formula & symmetry & system & method & cell volume per atom [Å³/atom] & measured \\
\hline
TiWN2 & P3m1 & - & SevenNet-l3i5 (machine-learned potential) & 12.1 & - \\
VNbSiN & R3m & at 4.5 GPa & DFT (PBEsol) & 12.1 & - \\
MgZnHgTe3 & Imm2 & +1% equibiaxial strain in (001) & SevenNet-l3i5+D3(BJ) (machine-learned potential) & 32.3 & - \\
Sr4CrO6 & C2/c & - & PBE+U & 15.0 & - \\
GeYInSe4 & I-4m2 & - & DFT (PBE) & 26.3 & - \\
K2TaBiO6 & Fm-3m & - & PBE+U & 14.3 & - \\
In2Ga3AlAs6 & Cm & - & DFT (PBEsol) & 24.5 & - \\
CaGaGeH & P3m1 & -1% biaxial strain in the (0001) plane & DFT (r2SCAN) & 17.3 & unstrained CaGaGeH (P3m1): volume 17.90 Å³/atom (diffraction) \\